DFT results

Within PET-MAD (a learned potential that was trained on r²SCAN), at its own relaxed structure and not DFT's, hexagonal Laves phase ScOs<sub>2</sub> is found to have an energy of formation of -0.4 eV per atom.
Within BEEF-vdW, orthorhombic BaI2 in Pnma is found to have an energy of formation of -1.9 eV per atom. Experimentally, it has a formation enthalpy of -605 kJ/mol (PbCl2 type).
Within MS2, orthorhombic Cs<sub>2</sub>HgSe<sub>2</sub> in Pbam is found to have an energy of formation of -0.9 eV per atom.
cubic potassium hexaboride in Pm-3m was studied in r²SCAN+D4, where its energy of formation equals -0.1 eV per atom.
trigonal Pt<sub>2</sub>Al<sub>3</sub> in P-3m1 was studied in revTPSS, where its energy of formation equals -0.9 eV per atom. In the lab, it shows a formation enthalpy of -475 kJ/mol, or -0.9846 eV/atom (quoted from the de Boer and Pretorius compilations).
Within LAK, orthorhombic mercuric sulfate in Pmn2<sub>1</sub> is found to have an energy of formation of -1.1 eV per atom. In the lab, HgSO4 (Pmn21) shows a formation enthalpy of -704.2 kJ/mol (orthorhombic, 298 K).
Within PET-OMATPES (a learned potential that was trained on r²SCAN), at its own relaxed structure and not DFT's, tetragonal ScAg<sub>2</sub> in I4/mmm is found to have an energy of formation of -0.3 eV per atom.
B1 barium oxide was studied in revTPSS, where its energy of formation equals -2.6 eV per atom. When BaO (Fm-3m) is measured, the formation enthalpy is -553.5 kJ/mol (NaCl type, 298 K).
monoclinic Li<sub>2</sub>MoO<sub>3</sub>(TeO<sub>3</sub>) in P2<sub>1</sub>/c was studied in revPBE, where its energy of formation equals -1.7 eV per atom.
Within r²SCAN+D4, cubic strontium nitrate in Pa-3 is found to have an energy of formation of -1.2 eV per atom. Experiment gives it a formation enthalpy of -975.9 kJ/mol (298 K).
Ba2In2Se5 in Pbca was studied in vdW-DF3-opt2, where its energy of formation equals -1.3 eV per atom.
orthorhombic PbFeO(BO<sub>3</sub>) in Pnma was studied in r²SCAN0, where its energy of formation equals -2.1 eV per atom.
Within r²SCAN+D4, Li2WO4 in R-3 is found to have an energy of formation of -2.4 eV per atom. Experimentally, Li2WO4 (R-3) has a formation enthalpy of -1603 kJ/mol.
Within SCAN, cubic Sc2O3 in Ia-3 is found to have an energy of formation of -3.9 eV per atom. When Sc2O3 (Ia-3) is measured, the formation enthalpy is -1910.6 kJ/mol.
L21 Ru<sub>2</sub>HfSn was studied in hybrid DFT (HSE06), where its energy of formation equals -0.9 eV per atom.
triclinic K<sub>2</sub>Mn(SO<sub>4</sub>)<sub>2</sub>·2H<sub>2</sub>O in P-1 was studied in optB86b-vdW, where its energy of formation equals -1.6 eV per atom. Experiment gives K2Mn(SO4)2(H2O)2 (phase not stated) a formation enthalpy of -743.7 kcal/mol (298 K).